Calculated properties

LaI3 (Cmcm) by HSE06+D3(BJ) → energy of formation -2.14 eV per atom [measured: formation enthalpy -666.93 kJ/mol (298 K)]
B2PBi (R3m) by LDA → density of states within about 0.2 eV of the Fermi level 0.046 states/eV per atom
ZnPd6Ta (P4/mmm) by MS-B86bl → density of states within about 0.2 eV of the Fermi level 0.465 states/eV per atom
Cu2SiS2Se (Imm2) by evGW0@r2SCAN → calculated band gap 0.94 eV
CuPtBa2Sb2 (Amm2) by r2SCAN+SOC → density of states within about 0.4 eV of the Fermi level 0.407 states/eV per atom
ZrSi2O6 (P-31m), lattice fixed to that of ZrGe2O6 by HSE06 → calculated band gap 4.90 eV
VS2 (R3m), -2.4% [1-100] uniaxial strain by HSE06+D3(BJ) → net moment 0.33 μB per atom
ordered In0.2Ga0.8As0.4Sb0.6 (Imm2), (001) biaxial strain, ε = +2% by MACE-MPA-0+D3(BJ) (machine-learned potential) → energy relative to the unstrained cell 4.032 meV/atom, mean in-plane stress, positive in tension 1.151 GPa
AuRhS2 (R-3m) by SevenNet-l3i5 (machine-learned potential) → shear modulus (Hill average) 20.49 GPa, Young's modulus (Hill average) 57.72 GPa, elastic constant C11 116.5 GPa, elastic constant C12 74.30 GPa, elastic constant C13 97.08 GPa, elastic constant C33 271.1 GPa
CdAgAsS4 (I-4) by AM05 → volume 22.7 Å³ per atom
anatase-type ZrO2, external pressure of 12 GPa by rigid-ion Morse (force field) (remark: doubtful: it relaxed to a cell whose proportions differ from the given one's by over 8%) → volume 13.4 Å³ per atom [measured: ZrO2 (P21/c) at ambient pressure: volume 11.74 Å³/atom (diffraction)]
NiPt2Ta (I4/mmm) by PBEsol → volume 14.3 Å³ per atom